DFT results

compound; space group; method; volume [Å³ per atom]; experiment
InNb₂CS₂; P3̄m1; optB86b-vdW; 17.7; -
Sc2H2S; P63/mmc; DFT (r2SCAN); 12.5; -
Ba2Au2Te; R-3m; r²SCAN+rVV10; 33.8; -
Tl2PbF4; I4/mmm; r²SCAN+rVV10; 19.7; -
chalcopyrite copper thiogallate; I4̄2d; HSE06+D3; 18.2; volume 18.75 Å³/atom (diffraction)
CaRh4Si6; P-6m2; DFT (r2SCAN); 14.8; -
PdTl; P6/mmm; DFT (r2SCAN); 21.6; -
BaRh3Be2; P6/mmm; DFT-PBE; 15.6; -
NaCa2IO6; R-3; DFT (r2SCAN); 12.8; -
LiZr₂S₄; P2/m; DFT (r2SCAN); 20.4; -
Pb₄CdTe₅; R3̄m; r²SCAN+rVV10; 32.8; -
LiBeGe; P6̄m2; DFT-PBE; 13.8; -